With HSE06, we obtain for cubic barium difluoride (space group Fm-3m, no. 225) (started as C2/m) a calculated band gap of 8.7 eV. As measured, it has a band gap of 10.5 eV.
With GW (G₀W₀@HSE06), we obtain for GaAl3Bi4 (space group P-4m2) (on the lattice of GaAl3Sb4) a calculated band gap of 0.6 eV.
Calculations on Ba3P2O2Te6 (space group P-3m1, no. 164) with HSE03 yield a calculated band gap of 0.3 eV.
Calculations on CrRh (space group Pmma) (at 4 GPa) with r²SCAN yield a calculated band gap of 0.0 eV.
Calculations on Ba3ZnO4 (space group Cmmm, no. 65) with HISS yield a calculated band gap of 3.3 eV.
Calculations on Ag3Cu (space group P63/mmc, no. 194) (on the lattice of Pt3Cu) with HSE06 yield a calculated band gap of 0.0 eV.
Calculations on Heusler TiFe2Sn (space group Fm-3m, no. 225) with HSEsol yield a calculated band gap of 1.5 eV.
With HSE06, we obtain for PtCo2Cu3 (space group P-6m2, no. 187) a calculated band gap of 0.0 eV.
With GW (G₀W₀@r²SCAN), we obtain for Li2CdI4 (space group C2/m, no. 12) a calculated band gap of 4.1 eV.
Calculations on V2MoO8 (space group Cmm2, no. 35) (-2% biaxial strain in the (001) plane) with GLLB-SC yield a calculated band gap of 2.8 eV.
With DD-r²SCANH, we obtain for tellurium(IV) oxide (TeO2) (space group C2, no. 5) (at 1.5 GPa) a calculated band gap of 4.4 eV. In the lab, TeO2 (P41212) at ambient pressure shows a band gap of 3.58 eV (powder, 295 K, diffuse reflectance).
Calculations on LuNi (space group Pm-3m, no. 221) (on the lattice of ScNi) with LDA yield a calculated band gap of 0.0 eV.